Task: estimate the DFT (PBEsol) result for HfVO<sub>4</sub> (C2/m) (+2.4% biaxial strain in the (001) plane, other dimensions held).
Answer: net magnetization 0.17 μB per atom

Q: What does PBEsol+SOC give for Fe<sub>3</sub>Co<sub>4</sub>Ge<sub>2</sub> (P-3m1)?
A: The net magnetization is 1.38 μB per atom.

Q: What does HSEsol give for Y2CoCrO6 (R-3)?
A: The net magnetization is 0.30 μB per atom.

Task: estimate the hybrid DFT (HSE06) result for Mn<sub>3</sub>Fe<sub>3</sub>Pt<sub>2</sub>Ni<sub>2</sub> (P4mm) (remark: doubtful: it relaxed to a cell whose proportions differ from the given one's by over 8%).
Answer: net magnetization 2.45 μB per atom

Q: What does WC give for Cu3Au-type CrPt<sub>3</sub> (+3% biaxial strain in the (110) plane)?
A: The net magnetization is 0.68 μB per atom.
Experimentally, CrPt3 (Pm-3m) has a net moment of 0.63 μB/atom (from the magnetisation, on an annealed alloy).

Q: What does WC give for SrCu<sub>3</sub>O<sub>4</sub> (Cmmm)?
A: The net magnetization is 0.01 μB per atom.

Q: What does hybrid DFT (HSE06) give for DyHO2 (P21/m) (on the lattice of SmHO2)?
A: The net magnetization is 1.25 μB per atom.

Task: estimate the vdW-DF-C09 result for Co<sub>2</sub>NiPd (P2<sub>1</sub>/m).
Answer: net magnetization 1.10 μB per atom

Q: What does OFR2 give for Cr3MnSe8 (R-3m)?
A: The net magnetization is 0.82 μB per atom.

Q: What does DFT (LDA) give for IrCo5 (C2/m)?
A: The net magnetization is 1.17 μB per atom.

Task: estimate the BEEF-vdW result for SnCu<sub>3</sub>O<sub>4</sub> (Pmm2).
Answer: net magnetization 0.05 μB per atom

Task: estimate the DFT (LDA) result for Fe (Fm-3m) (+1.2% shear strain between [001] and [110]).
Answer: net magnetization 0.00 μB per atom
In experiments on unstrained Fe (Im-3m), the saturation moment per atom is 2.22 μB (ground state).

Task: estimate the DFT (LDA) result for Ti<sub>2</sub>MnFeIr<sub>2</sub>Al<sub>2</sub> (P-4m2).
Answer: net magnetization 0.10 μB per atom

Task: estimate the DFT (PBEsol) result for inverse Heusler Mn<sub>2</sub>CoAl (remark: doubtful).
Answer: net magnetization 0.50 μB per atom
Experiment gives Mn2CoAl (F-43m) a saturation moment per atom of 0.515 μB (polycrystal, 5 K, SQUID VSM magnetisation).

Task: estimate the DFT (r2SCAN) result for Mo<sub>2</sub>IrO<sub>6</sub> (P-3m1) (at 5 GPa) (remark: not the ground state).
Answer: net magnetization 0.44 μB per atom

Q: What does DFT (r2SCAN) give for Ni<sub>6</sub>CuGe (P-6m2) (+1% uniaxial strain along [1-100])?
A: The net magnetization is 0.30 μB per atom.

Q: What does OFR2 give for HgMn<sub>2</sub>GeO<sub>6</sub> (R3)?
A: The net magnetization is 0.20 μB per atom.

Task: estimate the EV93 result for melilite-type Sr<sub>2</sub>MnGe<sub>2</sub>OS<sub>6</sub> (spins alternating (100) planes).
Answer: net magnetization 0.00 μB per atom

Q: What does DFT (PBEsol) give for RbFeO<sub>6</sub>I (P312)?
A: The net magnetization is 0.22 μB per atom.

Q: What does DFT (PBEsol) give for UMo<sub>6</sub>S<sub>8</sub> (R-3) (+2% biaxial strain in the (10-10) plane)?
A: The net magnetization is 0.13 μB per atom.

Task: estimate the vdW-DF result for Ti<sub>2</sub>Si<sub>2</sub>O<sub>7</sub> (C2/m).
Answer: net magnetization 0.18 μB per atom

Q: What does DFT (r2SCAN) give for V<sub>3</sub>RuNi<sub>3</sub>Si<sub>5</sub> (R3m)?
A: The net magnetization is 0.18 μB per atom.

Q: What does hybrid DFT (HSE06) give for Fe<sub>2</sub>Co<sub>7</sub>Pt<sub>3</sub> (Cm) (-3% biaxial strain in the (001) plane) (remark: doubtful: the cells may be in different spin or electronic states, so their differences needn't come from the stated change)?
A: The net magnetization is 1.75 μB per atom.

Q: What does PBEsol+SOC give for Co<sub>5</sub>Al (P-62m)?
A: The net magnetization is 1.10 μB per atom.

Q: What does LDA+U give for La3MnAlS7 (P6_3) (spins ferromagnetic)?
A: The net magnetization is 0.42 μB per atom.

Q: What does r²SCAN+rVV10 give for C<sub>8</sub>H<sub>32</sub>B<sub>6</sub>CrO<sub>2</sub> (P2<sub>1</sub>/c) (at 6 GPa) (remark: not the ground state; doubtful: the run may have ended in a false, metastable or unconverged electronic or spin state)?
A: The net magnetization is 0.04 μB per atom.

Q: What does hybrid DFT (HSE06) give for LuMn6Se8 (Fm-3m) (+2% uniaxial strain along [111], other dimensions held) (remark: not the ground state)?
A: The net magnetization is 1.93 μB per atom.

Task: estimate the hybrid DFT (HSE06) result for MnCoLiAu6 (Cm) (remark: doubtful: the cells may be in different spin or electronic states, so their differences needn't come from the stated change).
Answer: net magnetization 0.80 μB per atom

Task: estimate the LDA (VWN) result for MnCr<sub>6</sub>Al<sub>6</sub> (Immm) (remark: doubtful).
Answer: net magnetization 0.27 μB per atom

Task: estimate the DFT (PBEsol) result for UIrAl (P-62m).
Answer: net magnetization 0.55 μB per atom
Measurements on it find a net moment of 0.32 μB/atom (at a low temperature, by magnetisation measurements, on a single crystal).

Task: estimate the DFT (PBEsol) result for CsTiI3 (P63/mmc) (+2% biaxial strain in the (10-10) plane).
Answer: net magnetization 0.28 μB per atom

Q: What does DFT (PBEsol) give for FeTe (Fm-3m) (remark: not the ground state; doubtful)?
A: The net magnetization is 1.40 μB per atom.